{"formula": "orthorhombic AgF₂", "xc": "PET-MAD-S 1.6 (machine-learned potential)", "remark": "doubtful: it includes the strain energy of another functional's geometry", "enthalpy of formation [eV per atom]": -1.3, "observed": "formation enthalpy = -360 kJ/mol (298 K)"}
{"formula": "tetragonal scheelite BiVO₄", "sg": "I4₁/a", "case": "neutral vanadium vacancy, 24-site supercell", "xc": "r2SCAN meta-GGA", "mean radial displacement of the defect's first coordination shell (positive outward) [angstrom]": 0.579, "displacement d_max of the most displaced host atom [angstrom]": 0.717}
{"formula": "Mg₃SSe₂ (100)", "sg": "I4̄m2", "case": "film thickness 8.3 Å", "xc": "PBE+D3(BJ)", "remark": "doubtful: it includes the strain energy of another functional's geometry", "surface energy [J/m²]": 0.7}
{"formula": "ordered Ge₀.₅Si₀.₅O₂ (001)", "sg": "P2₁", "case": "film thickness 7.1 Å", "xc": "DFT (PBE)", "theoretical bandgap [eV]": 2.9}
{"formula": "PtCu5", "sg": "C2/m", "case": "(100) surface, 15.7 Å film", "xc": "r2SCAN meta-GGA", "theoretical bandgap [eV]": 0.0}
{"formula": "TiTaAl₄", "sg": "Amm2", "xc": "DFT (PBE)", "N(E) within ~0.4 eV of E_F [states/eV per atom]": 0.438}
{"formula": "WSi₂C₃", "sg": "P3m1", "case": "arsenic-on-carbon substitution (site 4 of 6), site fraction 1/24", "xc": "PET-MAD-S 1.6 (machine-learned potential)", "substitution energy [eV]": 2.9}
{"formula": "3C-AlN (110)", "case": "film thickness 6.2 Å", "xc": "SCAN", "theoretical smallest valence-to-conduction band gap at the same k-point [eV]": 3.094, "observed": "AlN (F-43m): smallest direct gap = 5.93 eV (film, spectroscopic ellipsometry)"}
{"formula": "B2 PtAl", "sg": "Pm-3m", "xc": "optB88-vdW", "theoretical bandgap [eV]": 0.0, "observed": "PtAl (P213): band gap = 0 eV (a metal, no gap)"}
{"formula": "Ba₂Ag₂CS", "sg": "P6̄m2", "case": "neutral interstitial lithium atom, 24-site supercell", "xc": "DFT (PBEsol)", "remark": "doubtful", "N(E) within ~0.4 eV of E_F [states/eV per atom]": 0.262}
{"formula": "Bi2Te2Se", "sg": "R-3m", "xc": "PBE+D4", "mean atomic volume [A^3/atom]": 32}
{"formula": "ordered Mg₀.₃₇₅Zn₀.₆₂₅O", "sg": "Pm", "case": "lanthanum-on-magnesium substitution (site 2 of 3), site fraction 1/6", "xc": "DFT (PBEsol)", "cell length a [angstrom]": 7.727, "lattice parameter b [angstrom]": 3.335, "lattice constant c [angstrom]": 7.727, "average distance from the impurity site to the 4 nearest atoms [angstrom]": 2.260, "relative change in mean atomic volume [%]": 4.608}
{"formula": "HfSn₃S₈", "sg": "R3̄m", "xc": "r2SCAN meta-GGA", "cell length a [angstrom]": 7.381, "lattice constant c [angstrom]": 17.99}
{"formula": "ordered Ge₀.₅Si₂Sn₀.₅C₂", "sg": "R3m", "xc": "MS2", "N(E) within ~0.4 eV of E_F [states/eV per atom]": 0.120}
{"formula": "CuAlI₄", "sg": "C2/m", "case": "isolated sheet, 2L", "xc": "PET-OMAD-S+D3(BJ) (machine-learned potential)", "cleavage energy [J/m²]": 0.5}
{"formula": "TiNbGe₄", "sg": "Amm2", "case": "neutral niobium vacancy, 30-site supercell", "xc": "DFT (PBE)", "mean radial displacement of the defect's first coordination shell (positive outward) [angstrom]": -0.092, "displacement d_max of the most displaced host atom [angstrom]": 0.161}
{"formula": "GaAlS3", "sg": "C2/m", "case": "(010) surface, 3.6 Å film", "xc": "PW91", "theoretical smallest valence-to-conduction band gap at the same k-point [eV]": 1.532}
{"formula": "LiAlO₂ (001)", "sg": "P4₁2₁2", "case": "film thickness 6.3 Å", "xc": "PW91", "ionization potential [eV]": 6.4}
{"formula": "anti-CdI2-type Ag₂F (112̄0)", "case": "film thickness 7.4 Å", "xc": "DFT-LDA", "N(E) within ~0.2 eV of E_F [states/eV per atom]": 0.141}
{"formula": "Zn2SO", "sg": "P-4m2", "xc": "PBE0@PBE", "theoretical bandgap [eV]": 2.4, "observed": "ZnO0.5S0.5 (alloy): band gap = 2.6 eV (film)"}
{"formula": "CsCu4As3", "sg": "P4/mmm", "xc": "r2SCAN+D3(BJ)", "N(E) within ~0.4 eV of E_F [states/eV per atom]": 0.495}
{"formula": "CSi₂N₄ (010)", "sg": "P2₁/m", "case": "film thickness 4.1 Å", "xc": "non-SCC DFTB (tight binding)", "surface energy [J/m²]": 1.0}
{"formula": "epsilon-Ti2N", "sg": "P42/mnm", "case": "(001) surface, 6.0 Å film", "xc": "r2SCAN+rVV10", "remark": "doubtful: it includes the strain energy of another functional's geometry", "surface energy [J/m²]": 3.1}
{"formula": "Ag4WO4", "sg": "I4/mmm", "case": "(001) surface, 4.8 Å film", "xc": "r2SCAN meta-GGA", "surface energy [J/m²]": 0.3}